Calculated properties

TaP (I41md), -1.6% biaxial strain in the (001) plane | r2SCAN+SOC | mean atomic volume 15.5 Å^3/atom
Ta4Nb4MnFe (No. 65), under uniaxial strain of +1.6% in the [010] direction | r2SCAN+SOC (remark: doubtful) | energy difference ΔE with respect to the unstrained lattice 3.345 meV per atom
Ag5Sn (No. 189), -2% biaxial strain parallel to (0001) | r2SCAN | DOS within ~0.2 eV of E_F 0.295 states/eV per atom | mean in-plane normal stress in the tension-positive convention -4.143 GPa
Sc2O2S (P-3m1), -1.5% uniaxial strain along [0001] | LDA | calculated min. direct gap 2.799 eV
NbPd2Zn3 (No. 99) | r2SCAN | D_calc 9.456 g/cm3 | mean nearest-neighbour distance 2.646 angstrom | cell parameter a 2.881 angstrom | cell parameter along the c axis 10.62 angstrom | avg. NN distance at the Nb site (14 neighbors) 2.954 angstrom
1T-platinum ditelluride | PBEsol | mean atomic volume 24.3 Å^3/atom [expt.: volume = 24.43 Å³/atom (diffraction)]
Hf3ZrCN3 (No. 221) | LDA | calculated band gap E_g 0.00 eV
Sn2MoS2Se4 (No. 164) | r2SCAN+rVV10 | formation energy per atom -0.47 eV per atom
Ag3BiS4 (No. 121) | HSE06 (remark: without LO-TO splitting) | ω_max(Γ) 306 cm-1
Co4NiPtGa6 (No. 139), under 15 GPa pressure | HISS | mean atomic volume 11.2 Å^3/atom
LaCd5 (No. 191) | HSE06 | DOS within ~0.2 eV of E_F 0.376 states/eV per atom
ordered Hf0.25Zr0.5Ti0.25O2 (No. 111) | evGW@r2SCAN | calculated min. direct gap 6.194 eV
chalcopyrite CdSiSb2 | PBEsol | minimum optical phonon frequency ω_min at the Γ point (imaginary modes negative) 34.27 cm-1 | orientation-averaged phonon thermal conductivity at room temperature 5.456 W m-1 K-1 | κ_L (⊥ c, 300 K) 5.699 W m-1 K-1 | lattice thermal conductivity parallel to c (300 K) 4.970 W m-1 K-1 | average κ_L at room temperature (isotopically pure) 5.537 W m-1 K-1
ZnTe (zinc telluride) (No. 216), [001], [110] shear strain component = +1.5% | PBEsol+U (remark: doubtful) | static dielectric constant ε_0 11.3 [expt.: unstrained ZnTe (zincblende, F-43m): static permittivity = 10.4]
InAlGa2TeSe3 (Cm), +1.6% biaxial strain in the (100) plane | B1WC | calculated min. direct gap 1.144 eV
MgAuP (P4/nmm) | PBEsol (remark: without LO-TO splitting) | ω_max(Γ) 338 cm-1